Computed values

When Ga2NP (P3m1) is calculated with DFT (PBE), the volume per atom is 16.1 Å3/atom. When CrSiMo2N4 (P-6m2) (SL with (m, n) = (1, 1)) is calculated with DFT (r2SCAN), the volume per atom is 9.0 Å3/atom. When SnPbSSe (P3m1) (SL with (m, n) = (3, 3)) is calculated with PET-MAD-S 1.6 (machine-learned potential), the volume per atom is 28.4 Å3/atom. We ran DFT (PBE) on ordered NiGe0.5Si0.5 (Pmm2) and found that its heat of formation is -0.31 eV/atom. We ran PET-OMat-S (machine-learned potential) on ordered Hf0.5Zr0.5Ge0.5Si0.5S (Pmm2) (SL with (m, n) = (1, 1)) and found that its B0 is 125 GPa. When SrPtAl (P-6m2) is calculated with DFT (PBE) (remark: doubtful: it includes the strain energy of another functional's geometry), the heat of formation is -0.78 eV/atom. We ran HSE06@PBE on a 2D form of PbBr2 (two monolayers in the same orientation, bromine above bromine) and found that its electron affinity χ is 3.99 eV. We ran PET-OMat-S (machine-learned potential) on ordered Sr0.5Ca0.5CoO2 (P4/mmm) (SL with (m, n) = (2, 2)) and found that its volume per atom is 13.1 Å3/atom. We ran DFT (PBEsol) on ordered SrMg0.5Zn0.5F4 (P4/mmm) (SL with (m, n) = (1, 1)) and found that its volume per atom is 13.0 Å3/atom. When M'-YTaO4 is calculated with DFT (PBE) (remark: doubtful: it includes the strain energy of another functional's geometry), the heat of formation is -3.34 eV/atom. Experiment gives it a formation enthalpy of -2067 kJ/mol (M' monoclinic, powder, 298 K, oxide melt solution calorimetry with literature oxide enthalpies). We ran PET-OMat-S (machine-learned potential) on ordered PbHf0.5Ti0.5N2 (Pmc21) (SL with (m, n) = (2, 2)) and found that its heat of formation is -0.70 eV/atom. We ran DFT (PBEsol) on ordered In0.5Ga0.25Al0.25As0.5P0.5 (Cm) (SL with (m, n) = (4, 4)) and found that its theoretical density is 4.647 g/cm3, its ⟨dNN⟩ is 2.443 Å, its lattice parameter a is 13.55 Å, its cell length b is 4.081 Å, its c-axis length is 14.12 Å and its ∠(a, c) of the conventional cell is 100.1 deg. We ran DFT (PBEsol) on NbPbSi2C2Sn2 (Pm) (SL with (m, n) = (2, 2)) and found that its mean nearest-neighbour (NN) distance of lead for a coordination number of 8 is 3.093 Å and its mean nearest-neighbour (NN) distance of niobium for a coordination number of 8 is 2.919 Å. We ran DFT (PBEsol) on alpha-Ti and found that its volume per atom is 16.6 Å3/atom. In experiments on it, the volume is 17.66 Å³/atom (diffraction). When ordered Ge0.5Si0.5O2 (P21) is calculated with DFT (PBEsol) (remark: doubtful), the harmonic mean of the directional hole effective masses is 2.759 m0. We ran DFT (PBEsol) on AuNiPdSn (P3m1) and found that its lattice parameter a is 3.990 Å, its c-axis length is 5.132 Å, its theoretical density is 11.28 g/cm3, its ⟨dNN⟩ is 2.507 Å and its mean nearest-neighbour (NN) distance of gold for a coordination number of 8 is 2.742 Å. We ran rigid-ion Morse (force field) on rutile SnO2 (P42/mnm) and found that its elastic stiffness coefficient c44 is 125.5 GPa, its νH is 0.269, its speed of sound (longitudinal, polycrystalline) is 7.277 km s⁻¹, its polycrystalline shear wave velocity is 4.091 km s⁻¹ and its elastic-constant Debye temperature TD is 592.5 K. In experiments on it, the C44 is 103.1 GPa (single crystal, 300 K), the Poisson's ratio is 0.29 (single crystal, Voigt-Reuss-Hill average of ultrasonic elastic constants), the longitudinal speed of sound is 7.02 km/s (rutile), the transverse speed of sound is 3.84 km/s (rutile) and the Debye temperature is 554.8 K (rutile, 298 K, from elastic constants, Hill average of measured single-crystal constants). When MnCoAs2P2 (P2/m) (SL with (m, n) = (1, 1)) is calculated with SevenNet-0 (machine-learned potential), the volume per atom is 14.4 Å3/atom. We ran DFT (PBE) on theta-TaN and found that its volume per atom is 10.9 Å3/atom. Experiment gives TaN (P-6m2) a volume of 10.78 Å³/atom (diffraction). When WMoP2SbAs (Pm) (2 + 2 superlattice) is calculated with MACE-MPA-0 (machine-learned potential), the volume per atom is 17.1 Å3/atom. When ordered Hf0.5Zr0.5WC (P3m1) (SL with (m, n) = (1, 1)) is calculated with PET-MAD-S 1.6 (machine-learned potential), the B0 is 222 GPa. When a 2D form of FeBr2 is calculated with DFT (PBE), the density of states N(E) averaged over approximately EF ± 0.2 eV is 0.865 states/eV per atom, the spin polarization near EF is -100 % and the maximum spin magnetic moment on a single atom is 3.385 Bohr magnetons. When a 2D form of WS2 is calculated with PW91, the E_vac − E_VBM is 5.73 eV. We ran HSE06@PBE on a sheet of WSe2 and found that its calculated min. direct gap is 2.284 eV.